Computed values

rev-vdW-DF2 run on trigonal PbSi3C3Sn (P3m1) finished: lattice constant a = 3.177 Å, lattice constant c = 28.52 Å, density = 5.945 g/cm³, mean distance to the nearest neighbour = 2.067 Å, shortest distance from C to its first shell of neighbours = 1.907 Å, longest distance from C to its first shell of neighbours = 2.196 Å
GGA-PBEsol run on orthorhombic WZrSi4 (F222) finished: computed band gap = 0.00 eV
GGA-PBEsol run on C11b CuHf2, +1.2% [001] uniaxial strain finished: volume = 18.1 Å³/atom [lab value: unstrained CuHf2 (I4/mmm): volume 18.64 Å³/atom (diffraction)]
SCAN run on Ba2SnPbO6 (P4/mmm) (remark: doubtful: it includes the strain energy of another functional's geometry) finished: formation energy = -2.20 eV/atom
GGA-PBEsol run on trigonal B2NP (P3m1) finished: lattice constant a = 2.876 Å, lattice constant c = 4.853 Å, density = 3.181 g/cm³, mean distance to the nearest neighbour = 1.689 Å
PET-OMat-S (machine-learned potential) run on tetragonal TiZrSr2O6 (I4/m), (110) in-plane biaxial strain of -1.5% finished: volume = 12.9 Å³/atom
PET-OMat-S (machine-learned potential) run on tetrataenite (FeNi) finished: volume = 11.2 Å³/atom [lab value: volume 11.49 Å³/atom (diffraction)]
GGA-PBE run on tetragonal MnSrSi2 (I4/mmm) finished: density = 3.864 g/cm³, mean distance to the nearest neighbour = 2.660 Å, lattice constant a = 3.850 Å, lattice constant c = 23.05 Å, mean distance from the Si site to its 4 nearest neighbours = 2.532 Å